Calculated properties

crystal  space group  case  method  remark  result  observed
CsH2As  C2  -  LDA  doubtful: it includes the strain energy of another functional's geometry  ΔE_f -0.30 eV atom⁻¹  -
TaPt2  Immm  at 12 GPa  r²SCAN  -  minimum optical phonon frequency ω_min at the Γ point (imaginary modes negative) 117.7 cm-1  -
Ti3InGa2  P4/mmm  -  PBEsol  -  in-plane ρλ product 8.672 10⁻¹⁶ Ω m²; c-axis resistivity scaling figure of merit (ρ_0λ) 35.44 10⁻¹⁶ Ω m²; Poisson's ratio (Hill) 0.259; polycrystalline longitudinal elastic wave velocity v_l 5.609 km s⁻¹; aggregate shear-wave velocity V_S 3.198 km s⁻¹; Debye temperature from elastic wave velocities 418.0 K  -
V3Al  Pm-3n  +1.5% uniaxial strain along [110]  LDA  -  average DOS within approximately ±0.2 eV of the Fermi level 1.603 states/eV per atom; maximum atom-resolved spin moment 0.000 μB  -
LiSrAs  P-6m2  -  SevenNet-l3i5 (machine-learned potential)  -  ΔE_f -0.97 eV atom⁻¹  -
NiSn2  I4/mcm  -  PBEsol  -  mean atomic volume 18.5 A^3/atom  -
MgZnP  C2/m  -  PET-OMat-S (machine-learned potential)  without LO-TO splitting  maximum zone-center phonon frequency (no LO-TO splitting) 312 cm-1  -
MnRu3Ga2  P-3m1  -  OFR2  -  ΔE_f -0.28 eV atom⁻¹  -
Ta2AlC  R3m  with the lattice vectors of V2AlC  LDA  -  calculated bandgap energy 0.00 eV  unstrained Ta2AlC (211 MAX phase, P63/mmc): band gap 0 eV (a metal, no gap)
Ni3Ge  P63/mmc  -  r2SCAN+rVV10  -  mean atomic volume 10.9 A^3/atom  -
NbMo2C2N  Amm2  -  PET-OMat-S (machine-learned potential)  -  bulk modulus K 333 GPa  -
TiPtS2Se2  P-3m1  at 1.5 GPa  r2SCAN+D3(BJ)  -  cell length a 3.526 Å; unit-cell edge length c 10.88 Å; density ρ 6.594 g/cm³; mean nearest-neighbour (NN) spacing 2.459 Å; minimum first-shell distance around Se 2.539 Å; maximum first-shell bond length around selenium 2.539 Å  -
Li2ScO2F  P-3m1  -  HSE06  -  calculated bandgap energy 5.95 eV  -
Sc2ZrN3  Immm  -  r²SCAN  without LO-TO splitting  maximum zone-center phonon frequency (no LO-TO splitting) 556 cm-1  -
FrPdH  Cmcm  -  BEEF-vdW  doubtful  hole eff. mass (directional harmonic avg.) 1.833 m_0  -
CaGeI4  C2/m  -  rVV10  doubtful  hole eff. mass (directional harmonic avg.) 0.958 m_0  -
PdTe  P42/mmc  -  r²SCAN  -  mean atomic volume 27.3 A^3/atom  PdTe (P63/mmc): volume 21.17 Å³/atom (diffraction)
4H-SiC  P63mc  +2.4% [11-20] uniaxial strain  PBEsol  -  strain energy 8.199 meV atom⁻¹; uniaxial stress (tension positive) 10.57 GPa  -
IrRh2Pt  I-4m2  -  TPSS  -  average DOS within approximately ±0.2 eV of the Fermi level 1.315 states/eV per atom; ⟨v_F⟩ 4.154 10⁵ m/s  -
Cd4Hg3S6Se  R3m  -  PBEsol  -  mean atomic volume 25.4 A^3/atom  -
Hf4TiS6Se4  P3m1  -  LDA  -  calculated minimum direct energy gap 0.180 eV  -
Al2PBi  Pmc21  -  PBEsol  doubtful: the gap is so narrow that the bands may be inverted  m_e* 0.13 m_0  -
RhB  I4/mmm  -  r2SCAN+SOC  -  average DOS within approximately ±0.4 eV of the Fermi level 0.393 states/eV per atom  -
Ta4Mo  R-3m  +1.5% [11-20] uniaxial strain  OFR2  -  mean atomic volume 17.3 A^3/atom  -